Simulation summary

MgGeSn2O6 [#146] was studied in LDA, where its formation energy equals -1.8 eV/atom.
In the lab, MgSiO3 (enstatite, Pbca) shows a formation enthalpy of -1545.6 kJ/mol (298 K, assessed for consistency with phase equilibria). MgSiO3 [#8] was studied in PW91 (remark: doubtful: it includes the strain energy of another functional's geometry), where its formation energy equals -2.5 eV/atom.
BaPbSn2O6 [#123] (uniaxial strain ∥ [110]: +0.8%) was studied in PW91, where its calculated band gap equals 0.8 eV.
Measurements on GaTe (C2/m) find a volume of 29.94 Å³/atom (diffraction). ε-GaTe [P-6m2] was studied in PBE+D3, where its volume equals 31 Å³/atom.
A nanosheet of GeBi2Te4 (under an in-plane biaxial strain of +3%) was studied in PET-OMat-S (machine-learned potential) (remark: without LO-TO splitting), where its highest zone-center phonon frequency equals 136 cm-1.
PbGe [#194] (at 4.5 GPa) was studied in LDA, where its calculated band gap equals 0.0 eV.
Experimentally, SiC (P3m1) has a volume of 10.34 Å³/atom (diffraction). Within PET-OMat-S (machine-learned potential), 10H-SiC [#156] is found to have a volume of 10 Å³/atom.
Within MACE-MPA-0 (machine-learned potential), FeNi2B3 [C2/m] is found to have a volume of 8 Å³/atom.
TiSn3S5Se3 [P3m1] (+2.4% uniaxial strain along [1-100], other dimensions held) was studied in PBE+D3(BJ), where its uniaxial stress, positive in tension equals 2.719 GPa.
Within PBE, TbTe [P-6m2] is found to have a density of states within about 0.2 eV of the Fermi level of 3.295 states/eV per atom, a mean Fermi velocity of 0.714 10⁵ m/s, a spin polarisation near the Fermi level of -66.31 % and a largest spin moment on one atom of 5.698 μB.
Within PET-OMAD-S (machine-learned potential), TiMoN2 [#166] is found to have a volume of 10 Å³/atom.
Within r2SCAN+D3(BJ), LiCuH2 [#194] (remark: doubtful: it includes the strain energy of another functional's geometry) is found to have a formation energy of -0.1 eV/atom.
Within vdW-DF-cx, SnCuO2 [P4mm] (remark: doubtful: it relaxed to a cell whose proportions differ from the given one's by over 8%) is found to have a volume of 14 Å³/atom.
Within MACE-MPA-0 (machine-learned potential), Zr3Co2Ni2Si5 [#25] is found to have a volume of 16 Å³/atom.
In experiments on unstrained GaN (hexagonal, P63mc), the band gap is 3.44 eV (298 K). Within GW (G₀W₀@PBE), wurtzite GaN [#186] (under biaxial strain of +0.75% in the (0001) plane) is found to have a calculated band gap of 3.0 eV.
Hf3Si3N8 [#146] was studied in PBEsol, where its static dielectric constant equals 19.
Within PBEsol, Ti4C3 [R-3m] (+3% biaxial strain in the (10-10) plane) is found to have a calculated band gap of 0.0 eV.
SnSi3O8 [#143] (under biaxial strain of +3% in the (0001) plane) was studied in PBEsol, where its energy relative to the unstrained cell equals 5.385 meV/atom and its mean in-plane stress, positive in tension equals 2.555 GPa.
LaRh3Ga2 [P6/mmm] (+2% biaxial strain in the (0001) plane, other dimensions held) was studied in PBEsol, where its mean in-plane stress, positive in tension equals 5.853 GPa.
TaCr4C5 [#166] was studied in rev-vdW-DF2, where its calculated band gap equals 0.0 eV.
ZnGeN2 [#160] was studied in PET-MAD-S 1.6 (machine-learned potential), where its formation energy equals -0.2 eV/atom.
Within PBEsol, Sn5SSe4 [R-3m] (+0.5% biaxial strain in the (0001) plane) is found to have an energy relative to the unstrained cell of 0.290 meV/atom and a mean in-plane stress, positive in tension of 0.384 GPa.
Within PBE+D3(BJ), CuBiH4 [#65] (at 4 GPa) is found to have a calculated band gap of 0.0 eV.
Within PBE, InGaTe2 [#23] (under biaxial strain of -4.5% in the (001) plane) is found to have a lattice constant a of 6.691 Å, a lattice constant b of 8.020 Å, a lattice constant c of 8.920 Å, a density of 6.101 g/cm³, a mean distance to the nearest neighbour of 2.860 Å and a shortest distance from Te to its first shell of neighbours of 2.673 Å.